crystal  space group  system  theory  remark  result  experiment
Hf4SnS7Se3  P3m1  neutral hafnium vacancy (site 3 of 4), 45-atom cell  rVV10  -  theoretical largest Eg near the Fermi energy 0.418 eV; theoretical energy of the lowest unoccupied state relative to the highest occupied state 0.418 eV  -
ilmenite nickel titanate  -  -  sX-LDA  not the ground state  theoretical largest Eg near the Fermi energy 4.652 eV; theoretical energy of the lowest unoccupied state relative to the highest occupied state 4.652 eV; largest local spin magnetic moment μ_spin 1.796 Bohr magnetons  ordered moment 2.2 μB (trigonal, for Ni, 4.2 K)
La2STe2  Cmc2_1  -  HSE06  -  theoretical largest Eg near the Fermi energy 1.881 eV; theoretical energy of the lowest unoccupied state relative to the highest occupied state 1.881 eV  -
InAl3P4 (indium aluminum phosphide)  P-4m2  neutral indium on the aluminum site (site 2 of 4), 32-atom cell  LDA  -  theoretical largest Eg near the Fermi energy 1.179 eV; theoretical energy of the lowest unoccupied state relative to the highest occupied state 1.179 eV  -
Ag5PO4Se  P4/nmm  -  HISS  -  theoretical largest Eg near the Fermi energy 1.851 eV; theoretical energy of the lowest unoccupied state relative to the highest occupied state 1.851 eV  -
In2S2Se  I4_1md  -  HSE06  -  theoretical largest Eg near the Fermi energy 2.709 eV; theoretical energy of the lowest unoccupied state relative to the highest occupied state 2.709 eV  -
MgCd2SSe2  Immm  neutral Cd vacancy, 30-atom cell  TASK  -  theoretical largest Eg near the Fermi energy 1.778 eV; theoretical energy of the lowest unoccupied state relative to the highest occupied state 0.000 eV  -
B-Ta2O5  C2/c  Au substituting for Ta, 1 in 12  DSH  -  theoretical largest Eg near the Fermi energy 3.561 eV; theoretical energy of the lowest unoccupied state relative to the highest occupied state 3.561 eV  undoped Ta2O5 (phase not stated): band gap 4.0 eV (approximate)
Hf2ZrSe6  -  sheet  LAK  -  theoretical largest Eg near the Fermi energy 1.118 eV; theoretical energy of the lowest unoccupied state relative to the highest occupied state 1.118 eV  -
SrBiNO5  P1  arsenic incorporated on the bismuth sublattice, 1 in 4  PBEsol+D3(BJ)  -  theoretical largest Eg near the Fermi energy 1.971 eV; theoretical energy of the lowest unoccupied state relative to the highest occupied state 1.971 eV  -
Y2ZnMnO6 (yttrium zinc manganese oxide)  C2/m  iron incorporated on the manganese sublattice, 1 in 4  DD-PBE0  -  theoretical largest Eg near the Fermi energy 1.846 eV; theoretical energy of the lowest unoccupied state relative to the highest occupied state 1.846 eV; net spin magnetisation per cell 13 Bohr magnetons; largest local spin magnetic moment μ_spin 3.302 Bohr magnetons  -
Ag3PSe4  Pmn2_1  -  HSE06  -  theoretical largest Eg near the Fermi energy 1.389 eV; theoretical energy of the lowest unoccupied state relative to the highest occupied state 1.389 eV  -
Zn6AgTi7O21 (zinc silver titanium oxide)  R3  far pair  r²SCAN+D3(BJ)  -  theoretical largest Eg near the Fermi energy 2.075 eV; theoretical energy of the lowest unoccupied state relative to the highest occupied state 0.388 eV  -
Na2Ga2GeSe6  Fdd2  neutral selenium on the germanium site, 44-atom cell  DD-RSH-CAM  -  theoretical largest Eg near the Fermi energy 2.636 eV; theoretical energy of the lowest unoccupied state relative to the highest occupied state 2.636 eV  -
Mg5Zn3O8 (magnesium zinc oxide)  Pm  neutral oxygen vacancy (site 4 of 8), 32-atom cell  PBEsol  -  theoretical largest Eg near the Fermi energy 1.510 eV; theoretical energy of the lowest unoccupied state relative to the highest occupied state 1.510 eV  -
MgCd3SeTe3  Amm2  neutral selenium vacancy, 32-atom cell  r2SCAN  -  theoretical largest Eg near the Fermi energy 1.462 eV; theoretical energy of the lowest unoccupied state relative to the highest occupied state 1.462 eV  -
Mg2CuGaS4 (magnesium copper gallium sulfide)  I-42m  cadmium incorporated on the copper sublattice, 1 in 5  HSE06  -  theoretical largest Eg near the Fermi energy 2.622 eV; theoretical energy of the lowest unoccupied state relative to the highest occupied state 0.000 eV  -
Cd4ZnSSe4  R3m  neutral sulfur self-interstitial, 30-atom cell  HSE06  -  theoretical largest Eg near the Fermi energy 1.418 eV; theoretical energy of the lowest unoccupied state relative to the highest occupied state 1.418 eV  -
X2-scandium oxyorthosilicate  -  neutral silicon self-interstitial, 32-atom cell  LAK  -  theoretical largest Eg near the Fermi energy 1.784 eV; theoretical energy of the lowest unoccupied state relative to the highest occupied state 1.711 eV  -
karrooite (magnesium dititanate)  Cmcm  indium incorporated on the titanium sublattice, 1 in 12  HSE12  doubtful  theoretical largest Eg near the Fermi energy 2.856 eV  undoped MgTi2O5 (pseudobrookite, Cmcm): band gap 3.4 eV
HfSn2Pt2S10  P3m1  Al substituting for Sn (site 1 of 2), 1 in 6  rVV10  -  theoretical largest Eg near the Fermi energy 0.379 eV; theoretical energy of the lowest unoccupied state relative to the highest occupied state 0.000 eV  -
delafossite CuGaO2  R-3m  S substituting for O, 5.56% S  DSH  -  theoretical largest Eg near the Fermi energy 3.057 eV; theoretical energy of the lowest unoccupied state relative to the highest occupied state 3.057 eV  undoped CuGaO2 (R-3m): band gap 2.55 eV (powder, optical absorption)
Cd26FeS27 (cadmium iron sulfide)  Fm-3m  -  HSE06  doubtful: a hybrid seldom loses a moment, so this one has probably kept a false state from its start  theoretical largest Eg near the Fermi energy 1.926 eV; theoretical energy of the lowest unoccupied state relative to the highest occupied state 1.926 eV; largest local spin magnetic moment μ_spin 0.000 Bohr magnetons  -
MgCd2Zn3Te6 (magnesium cadmium zinc telluride)  Pmm2  neutral tellurium vacancy (site 6 of 6), 24-atom cell  SOGGA11-X  -  theoretical largest Eg near the Fermi energy 3.070 eV; theoretical energy of the lowest unoccupied state relative to the highest occupied state 3.070 eV  -
LiNbO3-type ZnSnO3  R3c  Mg substituting for Zn, 1 in 8  r2SCAN  -  theoretical largest Eg near the Fermi energy 2.112 eV; theoretical energy of the lowest unoccupied state relative to the highest occupied state 2.112 eV  undoped ZnSnO3 (R3c): band gap 3.4 eV
SrPb3Ti4O12 (strontium lead titanium oxide)  Amm2  -  v2-sregTM  -  theoretical largest Eg near the Fermi energy 2.099 eV; theoretical energy of the lowest unoccupied state relative to the highest occupied state 2.099 eV  -
LaAgGeTe3  P2_1/m  -  MS-PBEl  -  theoretical largest Eg near the Fermi energy 1.153 eV; theoretical energy of the lowest unoccupied state relative to the highest occupied state 1.153 eV  -
Hg3AsS4Br  P6_3mc  -  HSE06  -  theoretical largest Eg near the Fermi energy 2.421 eV; theoretical energy of the lowest unoccupied state relative to the highest occupied state 2.421 eV  band gap 2.43 eV (optical absorption)
monoclinic WO3  P21/c  Ge substituting for W (site 2 of 2), 1 in 8  mTASK  -  theoretical largest Eg near the Fermi energy 1.854 eV; theoretical energy of the lowest unoccupied state relative to the highest occupied state 1.854 eV  undoped WO3 (P21/c): band gap 2.8 eV (approximate)
MgMnSe2O8  I-4m2  -  DD-r²SCANH  -  theoretical largest Eg near the Fermi energy 4.775 eV; theoretical energy of the lowest unoccupied state relative to the highest occupied state 4.775 eV; largest local spin magnetic moment μ_spin 4.654 Bohr magnetons  -
Na2Nb2Se3S  P3m1  neutral sulfur self-interstitial, 32-atom cell  r²SCAN+D3(BJ)-ATM  -  theoretical largest Eg near the Fermi energy 0.586 eV; theoretical energy of the lowest unoccupied state relative to the highest occupied state 0.586 eV  -
Li3TaO4  I-43m  -  LDA  -  theoretical largest Eg near the Fermi energy 4.396 eV; theoretical energy of the lowest unoccupied state relative to the highest occupied state 4.396 eV  Li3TaO4 (alloy, Fm-3m): band gap 4.65 eV